Calculated properties

Task: estimate the hybrid DFT (HSE06) result for LiRbSO₄ (#216) (on the lattice of CsLiSO4).
Answer: computed smallest direct gap 6.630 eV

Task: estimate the DFT (LDA) result for AlPt₂MgCa (#119).
Answer: density of states within about 0.2 eV of the Fermi level 0.396 states/eV per atom

Q: What does DFT-PBEsol give for SnHgAg₂S₂Se₂ (#42)?
A: The shear modulus (Hill average) is 14.22 GPa, the Young's modulus (Hill average) is 39.39 GPa, the Poisson's ratio (Hill average) is 0.385, the longitudinal speed of sound in a polycrystal is 3.517 km/s, the transverse speed of sound in a polycrystal is 1.521 km/s and the elastic Debye temperature is 173.6 K.

Q: What does DFT-PBEsol give for CuP₂ (#14)?
A: The lowest optical phonon at the zone centre (negative if imaginary) is 92.41 cm⁻¹, the mean lattice thermal conductivity at 300 K is 4.086 W/(m K) and the mean lattice thermal conductivity at 300 K with a single isotope of each element is 4.099 W/(m K).
Experiment gives it a thermal conductivity of 3.57 W/(m K) (single crystal, along a, 300 K, less the electrons' part, steady-state comparative method).

Task: estimate the DD-RSH-CAM result for ZrPbO₃ (#11).
Answer: computed smallest direct gap 4.656 eV

Q: What does DFT (r2SCAN) give for TaHfO₄ (#109)?
A: The volume is 12.2 Å³ per atom.

Q: What does DFT (r2SCAN) give for HfS (#194) (on the lattice of TiS) (remark: without LO-TO splitting)?
A: The top optical phonon is 436 cm⁻¹.

Task: estimate the DFT (r2SCAN) result for SnBaF₆ (#166).
Answer: volume 15.1 Å³ per atom